DFT results

Formula; Symmetry; Case; Functional; Remark; Result; experimental value
trigonal AlGa3N3P; P3m1; -; optB86b-vdW; -; computed band gap 0.00 eV; -
monoclinic Al2Re3Si4; C2; -; HSE06; -; computed band gap 0.00 eV; -
cubic Br6CdCs2Sn; Fm-3m; -; r2SCAN; -; hole mass (harmonic mean over directions) 0.523 m_e; -
trigonal Cd2MgS3; P3m1; ε_biax = -3% in the (0001) plane; HLE16; -; "mean electronic relative permittivity 3.941; long-wavelength refractive index (mean over directions) 1.985"; -
Co3PtSi4; R3; -; GFN1-xTB (tight binding); -; volume 12.6 Å³/atom; -
tetragonal AuPt5; P4/mmm; under 10 GPa; r2SCAN; -; density of states within about 0.2 eV of the Fermi level 1.363 states/eV per atom; -
tetragonal BaSSe2; P-42_1m; -; HSE06; -; lowest optical phonon at the zone centre (negative if imaginary) 61.09 cm⁻¹; -
tetragonal CaS2Sn; P4/mmm; ε_biax = -3% in the (001) plane; BEEF-vdW; -; "energy relative to the unstrained cell 20.63 meV/atom; mean in-plane stress, positive in tension -4.713 GPa"; -
orthorhombic CdInNO; Pmc2_1; -; HISS+SOC; -; volume 15.6 Å³/atom; -
AgBiW2O8; I-4; -; r2SCAN; -; "lattice constant a 5.311 Å; lattice constant c 11.47 Å; density 8.342 g/cm³; mean distance to the nearest neighbour 1.906 Å"; -
tetragonal BaClH; P4/nmm; -; r²SCAN+rVV10; -; volume 22.8 Å³/atom; volume = 23.29 Å³/atom (diffraction)
rhombohedral CoIr3Ta2; R-3m; -; PBEsol+SOC; -; density of states within about 0.2 eV of the Fermi level 1.162 states/eV per atom; -
MgRuGa; Pmmm; -; HSE06; -; "transverse speed of sound in a polycrystal 3.056 km/s; elastic Debye temperature 387.4 K"; -
hexagonal CInTi2; P6_3/mmc; ε_biax = +3.6% in the (10-10) plane; HSE06; -; computed band gap 0.00 eV; unstrained CInTi2 (P63/mmc): band gap = 0 eV (a metal, no gap)
orthorhombic ordered BaSe0.25Te0.75; Pmmm; under 4.5 GPa; PET-MAD-S 1.6 (machine-learned potential); -; volume 37.4 Å³/atom; -
monoclinic Mo2Se6Ti; C2/m; cell parameters taken from Zr2TiSe6; rVV10; -; lowest optical phonon at the zone centre (negative if imaginary) -115.2 cm⁻¹; -
rhombohedral Al2PtSr; R-3m; -; BEEF-vdW; -; volume 23.4 Å³/atom; -
Pt5S3Se5Te2; P3m1; -3% biaxial strain in the (0001) plane, other dimensions held; rVV10; -; "density of states within about 0.4 eV of the Fermi level 0.319 states/eV per atom; mean in-plane stress, positive in tension -6.767 GPa"; -
tetragonal As2CsMg4P; P4/mmm; -; HISS; -; bulk modulus 30 GPa; -
WC-type SZr; -; -; r²SCAN+SOC; -; volume 17.9 Å³/atom; SZr (P4/nmm): volume = 19.88 Å³/atom (diffraction)
trigonal C4Hf2SnTi; P3m1; -; PBEsol; doubtful: two programs disagree under PBEsol; hole mass (harmonic mean over directions) 1.574 m_e; -
Pb4CdHgS4Se2; P1; -; PET-OMat-S (machine-learned potential); -; bulk modulus 22 GPa; -
W2Ta2C3; C2/m; -; PBEsol; without LO-TO splitting; top optical phonon 733 cm-1; -
Pb2SnSeS2; C2/c; -; vdW-DF-cx; -; volume 26.8 Å³/atom; -